{"compound": "NaSrP", "space_group": "P-62m", "method": "GW (G0W0 from PBEsol)", "computed band gap [eV]": 2.1}
{"compound": "Ir5Pt", "space_group": "Cmmm", "system": "-1% biaxial strain in the (001) plane", "method": "HSE06 hybrid DFT", "computed band gap [eV]": 0.0}
{"compound": "LuScZnIn", "space_group": "I4/mmm", "method": "HSE12s", "computed band gap [eV]": 0.0}
{"compound": "AlB2-type VB2", "space_group": "P6/mmm", "system": "+1.5% shear strain between [0001] and [1-100]", "method": "GGA-PBEsol", "computed band gap [eV]": 0.0, "measured": "unstrained VB2 (P6/mmm): band gap 0 eV (a metal, no gap)"}